Compound; Space group; Case; Theory; Bulk modulus [GPa]; measured
Ni3AuIn2; P6/mmm; -; LDA; 141; -
triclinic Sn3In3Pd4; P-1; -; PET-OMat-S (machine-learned potential); 78; -
trigonal BiSrPO6; P312; -; PBEsol; 105; -
tetragonal Pd2PtLi; P4/mmm; -; PBEsol; 166; -
LiCd2InTe4; I-42m; -; PBEsol; 32; -
rock-salt GeSe; Fm-3m; at 2 GPa; rev-vdW-DF2; 68; GeSe (Pnma) at ambient pressure: bulk modulus 37.9 GPa
tetragonal MnNi3Sc2Ge4; P-4m2; -; MACE-MPA-0 (machine-learned potential); 116; -
cubic HfK2PoO6; Fm-3m; -; PET-MAD-S 1.6 (machine-learned potential); 158; -
Ag2CuAlS4; I-4; -; PET-MAD-S 1.6 (machine-learned potential); 67; -
Pd2Cu3In2; C2/m; on the lattice of Pd2Au3In2; PBEsol; 54; -
Ti4NbCo5; P4/mmm; -; SevenNet-0 (machine-learned potential); 165; -
Lu2Si2S7; C2/m; -; r²SCAN; 66; -
CsMnFeCl6; P-31m; -; MACE-MPA-0 (machine-learned potential); 18; -
rhombohedral TiSrF6; R-3m; -; PBEsol; 63; -
L10 IrV; P4/mmm; -; LDA; 316; -
tetragonal Cu8Ni2IrRu; I4/mmm; -; r²SCAN; 199; -
Sc2MnCuSn4; Amm2; -; SevenNet-l3i5 (machine-learned potential); 61; -
tetragonal Mn2HfP2; I4/mmm; -; r²SCAN; 220; -
NbVSe5; P4/nmm; -; PET-MAD-S 1.6 (machine-learned potential); 31; -
rhombohedral VRbS2; R-3m; -; PBEsol; 60; -
Ni2AgAl3; P3m1; -; MACE-MPA-0 (machine-learned potential); 103; -
ZrGeO4; I41/amd; -; r²SCAN; 212; ZrGeO4 (I41/a): bulk modulus 238 GPa (high-pressure angle-dispersive powder X-ray diffraction)
trigonal SnCuSb; P3m1; -; PBEsol; 49; -
tetragonal Pt3ReSc2Si4; P-4m2; -; MACE-MPA-0 (machine-learned potential); 172; -
monoclinic Sn5PbTe6; C2/m; -; PET-OMAD-S (machine-learned potential); 45; -
cubic SnFeMnV; F-43m; -; MACE-MPA-0 (machine-learned potential); 150; -
cubic Al4Ni3Pt; Im-3m; -; MACE-MPA-0 (machine-learned potential); 175; -
trigonal InNbHfC; P-3m1; -; PBEsol; 156; -
Sr5Cu; P4/mmm; -; PBEsol; 16; -
orthorhombic Ni2ZnLu2; Immm; -; PBEsol; 108; -
Cs2KSnOF5; I4mm; -; r²SCAN; 36; -
tetragonal IrSr2O4; P4/mmm; -; SevenNet-0 (machine-learned potential); 57; IrSr2O4 (I41/acd): bulk modulus 162 GPa (20 K, synchrotron powder XRD in a diamond anvil cell with helium)